Calculated properties

orthorhombic lutetium orthovanadate [Cmcm] by r2SCAN+U → volume 14.3 Å³ per atom [experimental value: LuVO4 (I41/amd): volume = 12.80 Å³/atom (298 K, diffraction)]
tetragonal EuGeN [P4/nmm] by r2SCAN → volume 17.2 Å³ per atom
SmMoO3 [R3c] by r2SCAN+U → volume 13.2 Å³ per atom
rhombohedral Na₂FeRuO₆ [R3] by r2SCAN → volume 11.6 Å³ per atom
tetragonal Ca₅Ag₃ [I4/mcm] by PBE → volume 30.0 Å³ per atom [experimental value: volume = 30.32 Å³/atom (diffraction)]
hexagonal tantalum monochloride [P6₃/m] by r2SCAN+rVV10 → volume 22.9 Å³ per atom
tetragonal EuRhPd [P4₁22] by r2SCAN → volume 18.8 Å³ per atom
monoclinic BaCaCu [P2₁/m] by r2SCAN → volume 37.9 Å³ per atom
Ba2PdWO6 [I4/mmm], no spin by r2SCAN → volume 14.4 Å³ per atom
triclinic (P₄N₄Br₈)(BrCl)₂ [P1̄] by r2SCAN+D4 → volume 27.4 Å³ per atom
rhombohedral Cs₃TaTe₄ [R3c] by PBE → volume 50.2 Å³ per atom
cubic Li₂Ni₆B [Fm3̄m] by PBE → volume 10.8 Å³ per atom
SrZnSn [P63/mmc] by r2SCAN → volume 28.2 Å³ per atom
cubic BaTcO₃ [Pm3̄m] by HSE06 → volume 13.0 Å³ per atom
tetragonal copper tungsten selenide [I4̄2m] by HSEsol → volume 23.9 Å³ per atom
SbB2O4F [P1] by r2SCANh → volume 9.9 Å³ per atom
monoclinic Cu₂MgAl₂Te₅ [Cm] by r2SCAN → volume 28.8 Å³ per atom
VOCl [Pmmn] by r2SCAN+U → volume 17.1 Å³ per atom [experimental value: volume = 16.44 Å³/atom (diffraction)]
rhombohedral Li₂CePt₂As₂ [R3̄m] by r2SCAN → volume 17.9 Å³ per atom
monoclinic sodium antimony disulfide [Cc] by r2SCAN+rVV10 → volume 24.5 Å³ per atom [experimental value: NaSbS2 (P-1): volume = 23.95 Å³/atom (diffraction)]
tetragonal YCo₂Si₂ [I4/mmm], spin-unpolarized by r2SCAN → volume 14.4 Å³ per atom
orthorhombic thallium(I) orthovanadate [Imm2] by PBEsol → volume 19.1 Å³ per atom
BiSiTe3 [P-31m] by r2SCAN+rVV10 → volume 33.7 Å³ per atom
cubic CsAgPtCl₆ [F4̄3m] by LDA → volume 25.8 Å³ per atom